{"compound": "HgSbAs", "space_group": "P3m1", "method": "SevenNet-0 (machine-learned potential)", "remark": "doubtful: it includes the strain energy of another functional's geometry", "heat of formation [eV/atom]": 0.07}
{"compound": "Sr2FeIr4Ge3", "space_group": "P-4m2", "system": "uniaxial [110] strain of +1.5%", "method": "PBEsol+DMFT", "highest long-lived on-site d-electron moment in the paramagnetic (PM) phase [Bohr magnetons]": 2.490, "largest instantaneous d-electron local moment [Bohr magnetons]": 2.727}
{"compound": "Pd4Ag2ZnGa", "space_group": "P4/mmm", "system": "cell parameters taken from Pd4Ag2ZnHg", "method": "PBEsol", "density of states within about 0.2 eV of the Fermi energy [states/eV per atom]": 0.290, "VRH shear modulus G [GPa]": 44.06, "Hill-averaged Young's modulus [GPa]": 117.4, "C11 [GPa]": 171.9, "C12 [GPa]": 76.72, "C13 [GPa]": 103.3}
{"compound": "Ir3Si", "space_group": "I4/mcm", "system": "+1.5% biaxial strain in the (001) plane", "method": "MS1", "volume per atom [Å^3/atom]": 13.7}
{"compound": "sodium monouranate", "space_group": "Pbam", "system": "+3% [010]/[100] shear strain", "method": "PBEsol", "remark": "without LO-TO splitting", "ω_max(Γ) [1/cm]": 748}
{"compound": "Mg3LuTe4", "space_group": "Cmmm", "method": "OFR2", "remark": "doubtful: it includes the strain energy of another functional's geometry", "heat of formation [eV/atom]": -0.95}
{"compound": "ScCoC2", "space_group": "Amm2", "method": "PBEsol", "lowest zone-centre optic mode frequency (negative when imaginary) [1/cm]": 223.9}
{"compound": "L12 TiPd3", "system": "-1.2% (111) biaxial strain", "method": "MEAM (force field)", "volume per atom [Å^3/atom]": 14.7, "experiment": "unstrained TiPd3 (Pm-3m): volume 13.94 Å³/atom (diffraction)"}
{"compound": "C2N2S3", "space_group": "Pnma", "system": "at 6 GPa", "method": "rev-vdW-DF2", "calculated minimum direct energy gap [eV]": 2.298}
{"compound": "C6H2B2Cl2O4", "space_group": "P-1", "system": "at 4 GPa", "method": "LDA", "electron effective mass m* [mₑ]": 1.28}
{"compound": "RbInAsH", "space_group": "P6_3mc", "method": "r2SCAN", "C13 [GPa]": 15.42, "C33 [GPa]": 37.89, "C44 [GPa]": 19.67, "VRH Poisson's ratio": 0.234, "vL (polycrystal) [km/s]": 3.593, "vt (polycrystal) [km/s]": 2.116}
{"compound": "Zr3Pd4Sb2As2", "space_group": "I-42m", "method": "PBEsol", "heat of formation [eV/atom]": -0.73}